RbTbCdTe3 (Cmcm, #63)
functional: r²SCAN0
remark: not the ground state; doubtful: the step to a band edge, which was taken from another method's bands, may not hold here
theoretical widest gap near the Fermi level: 3.054 eV
theoretical gap between filled and empty levels: 3.054 eV

NbRu2Fe (P4/mmm, #123), (110) slab, 11.0 Å thick
functional: mBEEF
remark: doubtful: it includes the strain energy of another functional's geometry
surface energy: 2.30 J/m²

TiNiCo6 (Fm-3m, #225)
functional: r²SCAN
remark: doubtful
net magnetic moment: 1.18 μB per atom

Ta5W (Cmmm, #65), (010) slab, 20.8 Å thick
functional: PBEsol
work function: 4.85 eV

Y6N5F (C2/m), (010) surface, 5.2 Å film
functional: PBEsol
work function: 2.86 eV

NbW4S8Se2 (Cm, #8), neutral antisite W on the Se sublattice (site 1 of 2), 30-atom simulation cell
functional: r²SCAN
remark: doubtful: the average over energy may be far from the value at the Fermi level itself, and can even change the other way
density of states within about 0.4 eV of the Fermi level: 0.226 states/eV per atom

LaNb2Fe9 (C2/m, #12), Ta substituting for Nb, 1-in-6 replacement
functional: BEEF-vdW
remark: doubtful: it includes the strain energy of another functional's geometry
substitution energy: -0.19 eV

Ta4GaAlC2 (P-6m2, #187), (11-20) slab, 6.2 Å thick
functional: PET-OMAD-S (machine-learned potential)
surface energy: 2.87 J/m²

BaRh4SO7 (Cm, #8), small pair separation
functional: PBE0
remark: doubtful: the moment doesn't fit the electron count, so bands are partly filled on this k-mesh
theoretical widest gap near the Fermi level: 0.256 eV
theoretical gap between filled and empty levels: 0.000 eV
net spin moment of the cell: 1.5 μB
largest spin moment on one atom: 0.221 μB

HfW2TiO8 (Imm2, #44)
functional: r²SCAN
density of states within about 0.4 eV of the Fermi level: 0.381 states/eV per atom

VRh6Ga (P4/mmm, #123)
functional: r²SCAN
lattice constant a: 3.794 Å
lattice constant c: 7.564 Å

Ge2Si9C (Cm, #8), neutral antisite Si on the Ge sublattice (site 1 of 2), 48-atom host supercell, chemical potentials taken from the elemental phases
functional: LDA
remark: doubtful: it includes the strain energy of another functional's geometry
formation energy: -0.12 eV

YScTe (P4/nmm)
functional: PET-OMat-S (machine-learned potential)
remark: without LO-TO splitting
highest zone-center phonon frequency: 264 cm⁻¹

GaAl3N4 (Cc, #9)
functional: HSE06
theoretical widest gap near the Fermi level: 4.514 eV
theoretical gap between filled and empty levels: 4.514 eV
observed: GaAl3N4 (alloy, P63mc): band gap = 5.2 eV (film, doped, 295 K, photoluminescence)

La2NTe (Cccm)
functional: HSE06
density of states within about 0.4 eV of the Fermi level: 0.429 states/eV per atom

PdAl (P213, #198), vanadium substituting for Pd, x_V = 3.12%
functional: r²SCAN
remark: doubtful
density of states within about 0.4 eV of the Fermi level: 0.236 states/eV per atom